First-principles data

BaCa2Y6O12 (P-6) / PBE0 / electronic permittivity: 3.71 / lowest optical vibration at Γ: 41 cm⁻¹ / highest vibration at Γ, with the longitudinal shift: 637 cm⁻¹
CsNdZnTe3 (Cmcm) / Boltzmann equation in r²SCAN / share of the lattice thermal conductivity that is tunnelling between modes at 300 K by the Boltzmann equation in r2SCAN: 11.45 % / ratio of the best direction's lattice thermal conductivity to the worst's at 300 K by the Boltzmann equation in r2SCAN: 4.01 / lattice thermal conductivity in its worst direction at 300 K by the Boltzmann equation in r2SCAN: 0.31 W/(m K) / mean width of the phonons, as a share of their frequency, in r2SCAN at 300 K: 3.5 % / mean lattice thermal conductivity in r2SCAN at 300 K: 0.744 W/(m K)
HfZr (P-6m2), spin-orbit: if heavy / Ziman's formula (on r²SCAN's electron-phonon coupling, with PBEsol's spin-orbit correction) / rise of the phonon-limited resistivity with temperature at 300 K in r2SCAN, with any correction for spin-orbit coupling: 0.352 % per K
Al2Te3 (Cc) / phonons at Γ and the response to a field (r²SCAN) / static permittivity, as AMSET was given it: 9.5 / polar phonon's effective energy: 26 meV
NiAs-type PtPb / the RPA on formation and cohesion (on r²SCAN's orbitals) / formation energy by the RPA: -0.27 eV per atom / cohesive energy by the RPA: 4.56 eV per atom; vs measured: formation enthalpy = -69 kJ/mol, or -0.36 eV per atom (give or take 0.034, by direct synthesis calorimetry)
Hg3SeS2 (Imm2) / r2SCAN / density: 7.59 g/cm³ / energy above competing phases: 25 meV/atom / cohesive energy: 1.86 eV/atom / states at Fermi level: 0.00 per eV per atom
Rb2SnAs2 (Ibam) / r2SCAN / net magnetic moment: 0.00 μB/atom
DyMgPd (P-62m) / r2SCAN / ratio of the second-greatest to the greatest of the three principal plasma energies: 0.67 / share of sunlight that a flat surface absorbs: 35 % / transmittance of daylight through a film 10 nm thick: 33 % / plasmonic quality −ε1/ε2 at 633 nm: 0.55 / reflectance at 633 nm: 63 % / contrast of the reflectance between polarisations at 633 nm: 2 points
MnV(P2O7)2 (P1) / r²SCAN+U (remark: without scattering by spins) / lattice thermal conductivity along a at 300 K by the Boltzmann equation in r2SCAN+U: 3.91 W/(m K) / lattice thermal conductivity along b at 300 K by the Boltzmann equation in r2SCAN+U: 2.99 W/(m K) / lattice thermal conductivity along c at 300 K by the Boltzmann equation in r2SCAN+U: 2.39 W/(m K) / lattice thermal conductivity in its best direction at 300 K by the Boltzmann equation in r2SCAN+U: 4.14 W/(m K) / mean lattice thermal conductivity with one isotope of each element at 300 K by the Boltzmann equation in r2SCAN+U: 2.97 W/(m K)
InGaSe3 (P61), (10-11) surface plane / r²SCAN+rVV10 / surface energy: 0.48 J/m2
Cr2GeTeO8 (Cmmm) / r²SCAN+U / volume: 10.2 Å³/atom
Mg2HfO4 (C2/m) / r2SCAN / lattice thermal conductivity in its best direction at 300 K by the Boltzmann equation in r2SCAN: 17.31 W/(m K)
Ni3TeO6 (R3) / HSE06 / free path beyond which half of the heat is carried at 300 K by the Boltzmann equation in HSE06: 59.4 nm / share of the heat-carrying phonons' scattering that is by four-phonon collisions at 300 K by the Boltzmann equation in HSE06: 3.6 %
C40 NbSi2 (P6222) / r2SCAN / net magnetic moment: 0.00 μB/atom
CsNaTe (P4/nmm) / HSE06+D3 / calculated band gap: 3.10 eV
Cs2HfCl4F2 (C2/m) / r²SCAN+rVV10 / shear modulus: 6 GPa / Young's modulus: 15 GPa
Pd5Te2 (C2/m) / r2SCAN / ratio of the second-greatest to the greatest of the three principal plasma energies: 0.94 / share of sunlight that a flat surface absorbs: 40 % / transmittance of daylight through a film 10 nm thick: 33 % / plasmonic quality −ε1/ε2 at 633 nm: 0.22 / reflectance at 633 nm: 53 % / contrast of the reflectance between polarisations at 633 nm: 13 points
laihunite (Fe3Si2O8) / r2SCAN / free path beyond which half of the heat is carried at 300 K by the Boltzmann equation in r2SCAN: 37.6 nm / share of the heat-carrying phonons' scattering that is by four-phonon collisions at 300 K by the Boltzmann equation in r2SCAN: 4.3 %
Cu2BeGeSe4 (I-4) / r²SCAN, at 300 K with vibrations / volume at 300 K with vibrations by r2SCAN: 20.49 Å³ per atom
BaIn3Sn2 (P-3m1) / r²SCAN+rVV10 / density: 6.77 g/cm³ / energy above competing phases: 33 meV/atom / cohesive energy: 3.23 eV/atom / states at Fermi level: 0.38 per eV per atom
Sr2GeO4 (P21/c) / r2SCAN / net magnetic moment: 0.00 μB/atom
Sr3P14 (P21/c) / r2SCAN / electronic permittivity by r2SCAN: 7.12
Ni9SiSb2 (P-3m1) / r²SCAN, for the best-conducting or the mean polarisation (remark: above a zero of ε1 at 0.56 eV that is too damped to count) / energy of the lowest plasmon for the best-conducting or the mean polarisation: 17.78 eV
CsK(BH4)2 (R-3m) / perturbation theory (r²SCAN) / electronic permittivity, as AMSET was given it: 2.3